compound, space group, system, theory, remark, formation energy from the elements [eV/atom], experiment
molybdenum boride (Mo₃B₂), P4/mbm, -, HSE06 hybrid DFT, doubtful: it includes the strain energy of another functional's geometry, -0.41, -
C26H12Cl4GaS14, P21/m, -, HSE06+D3(BJ), doubtful: it includes the strain energy of another functional's geometry, -0.03, -
IrPTe, Pmn2₁, -, RPA@r2SCAN, -, -0.51, -
gold tin bismuth antimonide (Au₄Sn₂BiSb), I-4m2, -, SevenNet-0 (machine-learned potential), -, -0.05, -
Nb₂WS₃Se₃, P3m1, -, rev-vdW-DF2, -, -0.83, -
SnFeLaSrO₆, Pc, -, r2SCAN meta-GGA, not the ground state, -2.61, -
Ga₅NPAs₃, Cm, -, GAM, doubtful: it includes the strain energy of another functional's geometry, -0.15, -
intermetallic FeCo₅Zn₂, I4/mmm, -, r2SCAN meta-GGA, -, -0.05, -
In₅P₂As₂Sb, C2, -, r2SCAN meta-GGA, -, -0.34, -
hafnium titanium nickel germanide (HfTiNi₂Ge₄), P4mm, -, MACE-MPA-0 (machine-learned potential), -, -0.48, -
CH₇P₇Se₄, Pc, -, r2SCAN+rVV10, doubtful: it includes the strain energy of another functional's geometry, 0.12, -
SbAlPAs, R3m, -, r2SCAN+rVV10, -, 0.11, -
Mn2Fe2Ge2N, C2/m, -, r2SCAN meta-GGA, doubtful: it includes the strain energy of another functional's geometry, 0.12, -
titanium tantalum aluminum nitride (Ti₃TaAl₂N₂), P-3m1, "ordered, space group P-3m1, 17% unlike pairs", PET-OMat-S (machine-learned potential), -, -1.09, -
SnP2, Pa-3, -, PBEsol+SOC, doubtful: it includes the strain energy of another functional's geometry, -0.04, -
ordered AlP₀.₅As₀.₅, P4/mmm, -, RPA@r2SCAN, -, -0.35, -
NiRu₂GeSi₂, P4/mmm, -, GGA-PBEsol, -, -0.46, -
Cu₂SiP₂, I-42d, -, rSCAN, doubtful: it includes the strain energy of another functional's geometry, -0.13, -
NaNCO, R-3, -, r2SCAN+D3(BJ), -, -0.27, -
calcium cobalt nickel silicide (CaCoNiSi₂), P4₂/mmc, -, r2SCAN meta-GGA, -, -0.59, -
intermetallic MgPd₄Au₄, I4/mmm, -, GGA-PBEsol, -, -0.29, -
aluminum gold oxide (Al₃AuO₆), P-1, -, GGA-PBEsol, -, -2.30, -
In3Ga5Se5S3, P3m1, -, rev-vdW-DF2, -, -0.57, -
Cu₃AsS₄, P-43m, -, MACE-MPA-0 (machine-learned potential), -, -0.20, "Cu3AsS4 (Pmn21): formation enthalpy = -172.2 kJ/mol, or -0.2231 eV/atom (powder, 298 K, EMF)"